DFT results

According to r2SCAN meta-GGA, Nb substituting for Ge in Cu2ZnGeTe4 (I-4) (1 in 4) has a unit-cell parameter a of 6.031 Å, a length of lattice vector c of 12.05 Å, an average distance from the dopant site to its 4 nearest neighbors of 2.688 Å and an atomic volume change ΔΩ/Ω0 of 0.736 %.
At the HSE03 level, the (110) facet of tetragonal BeCdO2 (I-42d) (8.2 Å film) shows a conduction band minimum below the vacuum level of 3.65 eV.
According to PET-MAD-S 1.6 (machine-learned potential), orthorhombic Y8TeSeS6 (Immm) has an atomic volume of 22.5 Å³/atom.
According to HSE06 hybrid DFT, hexagonal TaMo2CN2 (P-6m2) has a calculated band gap of 0.00 eV.
At the r2SCAN meta-GGA level, the (100) facet of orthorhombic ZrRuAl (Cmcm) (6.1 Å film) shows a surface energy of 2.14 J m⁻².
At the HSE06 hybrid DFT level, the (010) surface of MoNiP (Pnma) (10.9 Å film) (remark: doubtful: it includes the strain energy of another functional's geometry) shows a surface energy of 2.11 J m⁻².
According to GGA-PBEsol, trigonal Ba2SrRuSb2O6 (P-3m1) has an atomic volume of 16.0 Å³/atom.
Measurements on undoped AgHgPS4 (Pc) find a band gap of 2.63 eV (optical band gap). At the DFT-LDA level, Sb on the S site (site 1 of 4) in monoclinic AgHgPS4 (Pc) (1 in 16) shows a calculated width of the largest electronic gap close to EF of 0.632 eV and a calculated energy gap between occupied and unoccupied states of 0.053 eV.
According to r²SCAN+D3(BJ)-ATM, monoclinic BaCaLa2Rh (P2/m) has a density of electronic states g(E) within roughly 0.4 eV on either side of the Fermi level of 0.968 states/eV per atom.
According to GGA-PBEsol, orthorhombic Ba3Zn2Ge2 (Immm) has an atomic volume of 29.6 Å³/atom.
According to GGA-PBEsol, a (10-10) slab of ZrNi2Si (about 10 Å thick (on the ordered crystal's own axes)) has a work function Φ of 3.74 eV.
At the GGA-PBEsol level, tetragonal Cs2SnBr4I2 (I4/mmm) (remark: doubtful) shows a one-third of the trace of the high-frequency dielectric tensor of 4.162 and a zero-frequency electronic refractive index (directional average) of 2.040.
At the HSE06 hybrid DFT level, Sn on the Si site in chalcopyrite-type ZnSiP2 (10% Sn) shows a unit-cell parameter a of 5.427 Å, a length of lattice vector c of 10.56 Å, an average distance from the dopant site to its 4 nearest neighbors of 2.477 Å and an atomic volume change ΔΩ/Ω0 of 1.790 %.
According to HSE06 hybrid DFT, the (10-10) facet of hexagonal Laves phase LuRe2 (9.2 Å film) has a work function Φ of 3.32 eV.
At the GGA-PBEsol level, a neutral Si vacancy (site 2 of 4) in monoclinic GeSi7 (P2/c) (32-atom cell, Si-rich) shows a defect formation enthalpy ΔHf of 3.35 eV.
At the HSE06 hybrid DFT level, tetragonal Sr3Mg4Y (P4/mmm) shows a density of electronic states g(E) within roughly 0.4 eV on either side of the Fermi level of 0.696 states/eV per atom.
At the GGA-PBEsol level, monoclinic RbO2F2 (C2/m) shows a unit-cell parameter a of 6.685 Å, a b of 4.401 Å, a length of lattice vector c of 6.940 Å, a volumetric mass density of 2.529 g/cm³, a mean nearest-neighbor separation of 1.810 Å and a β (conventional cell) of 90.02 degrees.
According to SG4, orthorhombic Mg2Cd3S3Se2 (Imm2) has a calculated band gap of 1.31 eV.
At the HISS+SOC level, RbLi2Br2Cl (Imm2) shows a calculated band gap of 6.25 eV.
According to r2SCAN meta-GGA, the (0001) surface of Pt2Au (P-3m1) (20.9 Å film) has a surface energy of 1.47 J m⁻².
At the TASK level, the (110) facet of tetragonal Au4Ag5 (I4/mmm) (12.2 Å film) shows a work function Φ of 4.25 eV.
At the HSE06 hybrid DFT level, the (110) facet of tetragonal Ta5Rh4Pd (P4/mmm) (8.0 Å film) (remark: doubtful: it includes the strain energy of another functional's geometry) shows a surface energy of 2.76 J m⁻².
According to SevenNet-0 (machine-learned potential), a neutral Ga-on-In antisite (site 1 of 2) in In2Ga3AlN6 (R3) (24-atom cell, from the pure elements) has a defect formation enthalpy ΔHf of -1.33 eV.
According to HSE06 hybrid DFT, the (11-20) facet of hexagonal Y2Ni2Te (P-6m2) (8.0 Å film) (remark: doubtful: it includes the strain energy of another functional's geometry) has a surface energy of 1.06 J m⁻².
According to HSE06 hybrid DFT, Fe on the Ni site in trigonal K2PdNiH6 (P-3m1) (1 in 6) has a density of electronic states g(E) within roughly 0.4 eV on either side of the Fermi level of 0.033 states/eV per atom, a spin polarization near EF of 13.25 %, a net spin magnetic moment per cell of 2 Bohr magnetons and a largest local magnetic moment (spin contribution) of 2.119 Bohr magnetons.
According to r²SCAN+D4, neutral O at an interstitial site in trigonal In6NP5 (P3m1) (36-atom cell, from the pure elements) has a defect formation enthalpy ΔHf of -1.16 eV.
At the HSE06 hybrid DFT level, Lu on the Ta site in tetragonal Ta2Si (I4/mcm) (1 in 16) shows a density of electronic states g(E) within roughly 0.4 eV on either side of the Fermi level of 0.438 states/eV per atom.
According to HSE03, As on the Ge site in L12 Ni3Ge (12.5% As) (remark: doubtful: the average over energy may be far from the value at the Fermi level itself, and can even change the other way) has a density of electronic states g(E) within roughly 0.4 eV on either side of the Fermi level of 0.419 states/eV per atom.
According to r2SCAN meta-GGA, Ir on the Si site (site 2 of 2) in kyanite (Al2SiO5) (1 in 4) has a net spin magnetic moment per cell of 1 Bohr magnetons and a largest local magnetic moment (spin contribution) of 0.473 Bohr magnetons.
According to HSE06+D3(BJ), orthorhombic MgSnO2 (Aem2) has a calculated width of the largest electronic gap close to EF of 2.243 eV and a calculated energy gap between occupied and unoccupied states of 2.243 eV.
According to HSE06 hybrid DFT, Sn on the Si site in tetragonal BeAg2SiTe4 (I-4) (1 in 4) has a calculated width of the largest electronic gap close to EF of 1.502 eV and a calculated energy gap between occupied and unoccupied states of 1.502 eV.
At the r2SCAN meta-GGA level, Hf on the Ti site in L12 TiIr3 (Pm-3m) (1 in 8) shows a unit-cell parameter a of 3.863 Å, an average distance from the dopant site to its 12 nearest neighbors of 2.769 Å and an atomic volume change ΔΩ/Ω0 of 0.943 %.